Formula & Space group & Case & Functional & Remark & Result & measured \\
\hline
NpSn3 & P4/mmm & ε_biax = +1.5% in the (100) plane, all other strains zero & HSE06 & - & calculated band gap 0.00 eV & unstrained NpSn3 (Pm-3m): band gap = 0 eV (a metal, no gap) \\
TiSnS2Se2 & C2/m & ε_biax = -0.8% in the (100) plane & vdW-DF & - & calculated band gap 0.00 eV & - \\
Al6VCrMn8 & I4/mmm & - & PBEsol & doubtful & transverse speed of sound in a polycrystal 3.987 km/s; elastic Debye temperature 577.3 K & - \\
Cu3NbSe4 & I-42m & - & r2SCAN & - & bulk modulus 71 GPa & - \\
InNbP2O8 & C2/m & - & HSE06 & - & shortest distance from O to its first shell of neighbours 1.474 Å; longest distance from O to its first shell of neighbours 1.552 Å & - \\
C7H4BrNO & P21 & - & LDA & doubtful: it includes the strain energy of another functional's geometry & energy of formation -0.03 eV/atom & - \\
Pt5Sn2 & P4/mmm & - & PBEsol & - & energy of formation -0.37 eV/atom & - \\
Sr3NiO & Pm-3m & - & PBEsol & - & Poisson's ratio (Hill average) 0.265; longitudinal speed of sound in a polycrystal 4.203 km/s; transverse speed of sound in a polycrystal 2.377 km/s; elastic Debye temperature 269.3 K & - \\
ZrTi3Se8 & R-3m & - & r²SCAN+rVV10 & - & density of states within about 0.4 eV of the Fermi level 0.223 states/eV per atom & - \\
Zr3Pd2Si3 & Cmcm & - & r2SCAN & - & volume 16.9 Å³/atom & - \\
VSeSN3Cl2 & P-1 & - & TASK & - & calculated band gap 1.05 eV & - \\
SrMg2InGe & I4mm & - & LAK & doubtful: it includes the strain energy of another functional's geometry & energy of formation -0.38 eV/atom & - \\